First-principles data

Cs2Ge3Se8Zn [P2_12_12_1]
functional: revPBE+D3
formation energy: -0.61 eV per atom

Heusler Cu2InMn
functional: r2SCAN
formation energy: -0.06 eV per atom

RhSi [P21/c]
functional: B3LYP
formation energy: -0.78 eV per atom
experiment: RhSi (P213): formation enthalpy = -122.17 kJ/mol

skutterudite As3Ir
functional: PBE+D3
formation energy: -0.41 eV per atom

chalcopyrite AgInS2 [I-42d]
functional: rev-vdW-DF2
formation energy: -0.44 eV per atom

eitelite C2MgNa2O6
functional: HSE06+D3
formation energy: -2.01 eV per atom

NdPt2 [Fd-3m]
functional: vdW-DF-cx
formation energy: -1.06 eV per atom
experiment: formation enthalpy = -1.015 eV/atom (powder, direct synthesis calorimetry)

NiAs-type PtSn [P63/mmc]
functional: PBE+D3
formation energy: -0.56 eV per atom
experiment: formation enthalpy = -117 kJ/mol (NiAs type, 298 K)

Ce3Al [P63/mmc]
functional: optB88-vdW
formation energy: -0.15 eV per atom
experiment: formation enthalpy = -110 kJ/mol, or -0.28 eV per atom (give or take 0.02, at 300 K, by direct isoperibol calorimetry)

NiAs-type NiS
functional: vdW-DF2
formation energy: -0.28 eV per atom
experiment: formation enthalpy = -92.8 kJ/mol (NiAs type, 298 K)

LiNb3O8 [P2_1/c]
functional: r²SCANh
formation energy: -2.88 eV per atom

B1 PbSe
functional: r²SCAN+D4
formation energy: -0.68 eV per atom
experiment: formation enthalpy = -23.8 kcal/mol, or -0.516 eV/atom (NaCl type, 298 K)

LiNO3 [R-3c]
functional: optB88-vdW
formation energy: -1.12 eV per atom
experiment: formation enthalpy = -483.1 kJ/mol (298 K)

Heusler Ru2TiSn [Fm-3m]
functional: AM05
formation energy: -0.59 eV per atom

α-O6SrTa2
functional: revPBE
formation energy: -2.87 eV per atom

Al2Fe3Si4 [Cmcm]
functional: vdW-DF-cx
formation energy: -0.47 eV per atom